Simulation summary

## monoclinic VSeCl (space group C2/m)
rVV10 results
remark: without LO-TO splitting
highest zone-center phonon: 363 cm-1

## tetragonal NiTi$_2$H$_2$ (space group I4/mmm)
HSE06 results
remark: doubtful: it relaxed to a cell whose proportions differ from the given one's by over 8%; without LO-TO splitting
highest zone-center phonon: 1376 cm-1

## Ga4SiO8 (space group C2/m), +1.5% biaxial strain in the (001) plane
PBEsol results
remark: without LO-TO splitting
highest zone-center phonon: 839 cm-1

## rhombohedral VO (space group R-3m)
LDA+SOC results
remark: without LO-TO splitting
highest zone-center phonon: 411 cm-1

## A15 SnMo$_3$ (space group Pm-3n), under biaxial strain of +0.8% in the (110) plane
PBEsol results
remark: without LO-TO splitting
highest zone-center phonon: 242 cm-1

## tetragonal SnSc$_2$ZnN$_4$ (space group I-4)
r2SCAN+D3(BJ) results
remark: without LO-TO splitting
highest zone-center phonon: 646 cm-1

## triclinic RbICl (space group P1), in the KICl lattice
PBEsol results
remark: without LO-TO splitting
highest zone-center phonon: 271 cm-1

## tetragonal HgNiYGe$_2$ (space group I-4m2)
WC results
remark: without LO-TO splitting
highest zone-center phonon: 295 cm-1

## hexagonal ScCaKF$_6$ (space group P-6)
HSE06 results
remark: without LO-TO splitting
highest zone-center phonon: 436 cm-1

## orthorhombic Bi$_2$Sc$_3$S (space group Immm)
PBEsol results
remark: without LO-TO splitting
highest zone-center phonon: 298 cm-1

## tetragonal SnRuCa (space group P4/nmm)
PET-OMat-S (machine-learned potential) results
remark: without LO-TO splitting
highest zone-center phonon: 213 cm-1

## Hf3SnO8 (space group I-42m)
r2SCAN+D3(BJ)-ATM results
remark: without LO-TO splitting
highest zone-center phonon: 731 cm-1

## trigonal GeS$_2$ (space group P3$_1$21), under biaxial strain of -0.75% in the (0001) plane
HSE06 results
remark: without LO-TO splitting
highest zone-center phonon: 422 cm-1

## monoclinic SnPb$_3$Te$_4$ (space group C2/m)
r²SCAN results
remark: without LO-TO splitting
highest zone-center phonon: 107 cm-1
measured: Sn0.25Pb0.75Te (alloy, Fm-3m): highest zone-centre phonon 35.7 cm⁻¹ (film, 300 K, infrared reflectivity)

## rhombohedral Zn$_4$CdS$_3$Te$_2$ (space group R3m), under biaxial strain of -1.5% in the (11-20) plane
PBEsol results
remark: without LO-TO splitting
highest zone-center phonon: 337 cm-1

## trigonal GaCu$_2$ScO$_4$ (space group P-3m1), under biaxial strain of +0.75% in the (0001) plane
PBEsol results
remark: without LO-TO splitting
highest zone-center phonon: 743 cm-1